Calculated properties

Crystal, Symmetry, Case, Functional, Remark, Result, experiment
ZrSSe, -, ultrathin sheet, GGA-PBE, -, CBM depth below vacuum 5.12 eV, -
Eu2PtAu, "Fm-3m, No. 225", "under biaxial strain of +2.4% in the (001) plane, other dimensions fixed", GGA-PBEsol, doubtful, density of states N(E) averaged over approximately E_F ± 0.2 eV 1.657 states/eV per atom; DOS spin polarization near E_F 71.02 %, -
GeC2O6, "C222, No. 21", -, SevenNet-0 (machine-learned potential), -, mean atomic volume 10.7 Å^3/atom, -
CdHgSeTe, P3m1, -, GGA-PBE, doubtful: it includes the strain energy of another functional's geometry, ΔE_f -0.32 eV/atom, -
ordered Cd0.5Hg0.5I2, "P-4m2, No. 115", -1.5% biaxial strain parallel to (001), PBE+D3, -, E_strain 1.369 meV atom⁻¹; mean in-plane stress (negative in compression) -0.351 GPa, -
CdZnSn2O6, "R3, No. 146", -, GGA-PBEsol, -, harmonic mean of the directional hole effective masses 2.500 mₑ, -
Sr3Nb2S7, "C2/m, No. 12", P = 1 GPa, GGA-PBEsol, -, density of states N(E) averaged over approximately E_F ± 0.4 eV 0.269 states/eV per atom, -
TiSe2O6, P21/c, -1.5% biaxial strain in the (100) plane, GGA-PBE, -, cell length a 4.875 Å; cell length b 8.349 Å; cell parameter along the c axis 7.019 Å; crystallographic density D_x 3.764 g/cm^3; mean nearest-neighbor separation 1.744 Å; minimum distance from Ti to its nearest neighbors 1.934 Å, "TiSe2O6 (P21/c): a = 4.741, b = 8.255, c = 6.755 Å (crystal structure determination, on the paper's own axes)"